Computed values

1. tetragonal SrCoGe3 in I4mm: a learned potential, Reuss's bound at 300 K, on a structure that the potential relaxed and DFT didn't K_R (300 K, MLIP) 80.3 GPa
2. CaMn2F6 in P42/mnm, (110) surface: r²SCAN+U surface energy σ 0.56 J m⁻²
3. triclinic tetravanadium heptoxide in P-1: r2SCAN formation energy per atom -2.67 eV atom⁻¹; vs expt.: formation enthalpy = -2692 kJ/mol (powder, 298.15 K, combustion calorimetry)
4. CaRu2As2 in I4/mmm: r²SCAN+rVV10 atomic volume 17.9 Å³ per atom